Q: What does PBE give for LaYGa2O6 [R32] (under 5 GPa)?
A: The cell length a is 5.499 angstrom, the c-axis lattice parameter is 13.14 angstrom, the volumetric mass density is 6.708 g/cc, the ⟨dNN⟩ is 2.042 angstrom, the smallest first-neighbour distance of gallium is 1.970 angstrom and the distance from Ga to its farthest first-shell neighbor is 1.994 angstrom.

Task: estimate the PET-OMAD-S (machine-learned potential) result for HfZrTi2O8 [Pm] (+1.5% shear deformation between [100] and [010]).
Answer: E_strain 0.219 meV per atom and τ 0.260 GPa

Q: What does PBEsol give for 2H-AlN (+1% strain along the [1-100] axis, no transverse cell relaxation) (remark: without LO-TO splitting)?
A: The highest-frequency Γ mode without LO–TO splitting is 708 cm-1.
Measurements on AlN (F-43m) find a highest zone-centre phonon of 646 cm⁻¹ (film, infrared spectroscopic ellipsometry).

Task: estimate the WC result for fcc La [Fm-3m].
Answer: average vF 3.823 10⁵ m/s

Task: estimate the optB88-vdW result for ordered SnS0.5Te0.5 [P4/mmm].
Answer: volume per atom 30.6 A^3/atom

Task: estimate the r²SCAN result for Na2TaNbO6 [P4/m].
Answer: electron band mass 0.45 mₑ

Q: What does SevenNet-l3i5 (machine-learned potential) give for rock-salt InSb [Fm-3m] ((001)-plane biaxial strain: +1%) (remark: without LO-TO splitting)?
A: The highest-frequency Γ mode without LO–TO splitting is 54 cm-1.
Measurements on unstrained InSb (zincblende, F-43m) find a highest zone-centre phonon of 179.6 cm⁻¹ (300 K, polarized micro-Raman).

Task: estimate the PBE result for TaNb2C3 [C2/m] (C2/m ordering, 50% unlike pairs).
Answer: average DOS within approximately ±0.4 eV of the Fermi level 0.433 states/eV per atom

Task: estimate the PET-MAD-S 1.6 (machine-learned potential) result for NbW3Ge2Si6 [Cm].
Answer: VRH shear modulus G 159.0 GPa and Hill-averaged Young's modulus 368.7 GPa

Task: estimate the rigid-ion Morse (force field) result for TiO2 [P3221] ((0001)-plane biaxial strain: +0.75%).
Answer: E_strain 0.509 meV per atom and mean biaxial stress (tension positive) 0.569 GPa

Q: What does PBEsol give for ordered Sn0.5Si0.5O2 [C2] (+2% [001] uniaxial strain)?
A: The E_strain is 0.362 meV per atom and the uniaxial tensile stress (negative in compression) is 0.512 GPa.

Task: estimate the MACE-MPA-0 (machine-learned potential) result for Ni3Sn2Sb2 [Cm] (remark: without LO-TO splitting).
Answer: highest-frequency Γ mode without LO–TO splitting 219 cm-1